* Cu2CdSnTe4 (space group I-42m), iron substituting for copper (Fe_Cu), 1 out of 8: HISS (remark: doubtful) calculated widest gap near the Fermi level 1.072 eV
* InSiTe3 (space group P-31m): HSE06 calculated widest gap near the Fermi level 0.959 eV, calculated gap between filled and empty levels 0.959 eV
* ordered GaP0.25As0.25Sb0.5 (space group I-4), nitrogen substituting for phosphorus (N_P), 1 out of 4: DD-RSH-CAM calculated widest gap near the Fermi level 0.708 eV, calculated gap between filled and empty levels 0.708 eV
* Ca5VO6 (space group C2/m), sulfur substituting for oxygen (S_O) (site 1 of 2), 1 out of 24: HSE06 (remark: not the ground state) calculated widest gap near the Fermi level 2.744 eV, calculated gap between filled and empty levels 2.744 eV, net spin moment of the cell 12 μB, largest spin moment on one atom 2.475 μB
* ordered CdSe0.6Te0.4 (space group Cm), phosphorus substituting for tellurium (P_Te) (site 1 of 2), 1 out of 6: TASK (remark: doubtful) calculated widest gap near the Fermi level 1.249 eV [experiment: CdSe0.6Te0.4 (hexagonal, P63mc): band gap 1.55 eV (film, optical absorption)]
* Rb4IrO4 (space group I4/m): GW (G₀W₀@r2SCAN) (remark: not the ground state) calculated widest gap near the Fermi level 2.856 eV, calculated gap between filled and empty levels 2.856 eV
* BaPdI4O12 (space group P1): AM05 calculated widest gap near the Fermi level 1.938 eV, calculated gap between filled and empty levels 1.938 eV [experiment: band gap 1.97 eV (UV-vis diffuse reflectance)]
* K2Te5 (space group C2/m): HSE06 calculated widest gap near the Fermi level 0.849 eV, calculated gap between filled and empty levels 0.849 eV
* MgGeSn2O6 (space group R3), gallium substituting for tin (Ga_Sn) (site 2 of 2), 1 out of 8: TPSS calculated widest gap near the Fermi level 1.155 eV, calculated gap between filled and empty levels 0.438 eV
* M-YTaO4 (space group C2/c), Cd substituting for Ta, 1 in 4: PBEsol+U calculated widest gap near the Fermi level 3.614 eV, calculated gap between filled and empty levels 0.000 eV [experiment: undoped YTaO4 (C2/c): band gap 5.0 eV (transmittance)]
* Sr2BN2F (space group Pnma), aluminum substituting for boron (Al_B), x_Al = 12.5%: HSE06 calculated widest gap near the Fermi level 3.109 eV, calculated gap between filled and empty levels 3.109 eV
* Al7As3Sb4 (space group R3m), P substituting for As (site 2 of 3), 1 in 12: r2SCAN calculated widest gap near the Fermi level 0.862 eV, calculated gap between filled and empty levels 0.862 eV
* Cs2MnF5 (space group P4/mmm): PBEsol+U (remark: not the ground state) calculated widest gap near the Fermi level 1.809 eV, calculated gap between filled and empty levels 1.442 eV
* Ga2GeS (space group I-42d), silicon substituting for germanium (Si_Ge), 1 out of 8: HSE06 calculated widest gap near the Fermi level 1.659 eV, calculated gap between filled and empty levels 1.659 eV
* ordered Sn0.125Ge0.75Si0.125 (space group Amm2): HSE06 calculated widest gap near the Fermi level 0.254 eV, calculated gap between filled and empty levels 0.254 eV
* MgZn5S3Se3 (space group Cm): HSE06 calculated widest gap near the Fermi level 2.938 eV, calculated gap between filled and empty levels 2.938 eV
* ordered W0.5Mo0.5AsBr (space group P3m1): HSE06+D3(BJ) calculated widest gap near the Fermi level 0.987 eV, calculated gap between filled and empty levels 0.987 eV
* Ga4Al3P7 (space group R3), oxygen substituting for phosphorus (O_P) (site 3 of 3), 1 out of 21: HSE06 (remark: doubtful: the moment doesn't fit the electron count, so bands are partly filled on this k-mesh) calculated widest gap near the Fermi level 1.320 eV, calculated gap between filled and empty levels 0.000 eV, net spin moment of the cell 0.749 μB, largest spin moment on one atom 0.045 μB
* Ga2Al5P4As3 (space group P1): HSE06 calculated widest gap near the Fermi level 2.094 eV, calculated gap between filled and empty levels 2.094 eV
* alpha-NiMoO4 (space group C2/m), niobium substituting for molybdenum (Nb_Mo) (site 2 of 2), x_Nb = 25%: HSE06 calculated widest gap near the Fermi level 2.593 eV, calculated gap between filled and empty levels 0.740 eV, net spin moment of the cell 7 μB, largest spin moment on one atom 1.736 μB [experiment: undoped NiMoO4 (C2/m): band gap 2.0 eV]
* ZnSnSb2 (space group I-42d): HSE06 calculated widest gap near the Fermi level 0.459 eV, calculated gap between filled and empty levels 0.459 eV [experiment: band gap 0.4 eV]
* ScAl2N3 (space group P3m1): TPSS calculated widest gap near the Fermi level 2.971 eV, calculated gap between filled and empty levels 2.971 eV
* Hg2GeSe4 (space group I-4), neutral interstitial copper (Cu_i), supercell size: 35 atoms: HSE06 calculated widest gap near the Fermi level 1.016 eV, calculated gap between filled and empty levels 0.000 eV [experiment: undoped Hg2GeSe4 (I-4): band gap 1.17 eV (powder, UV-vis diffuse reflectance)]
* Ba2GeAs2 (space group P2_1/c): B3PW91 calculated widest gap near the Fermi level 1.371 eV, calculated gap between filled and empty levels 1.371 eV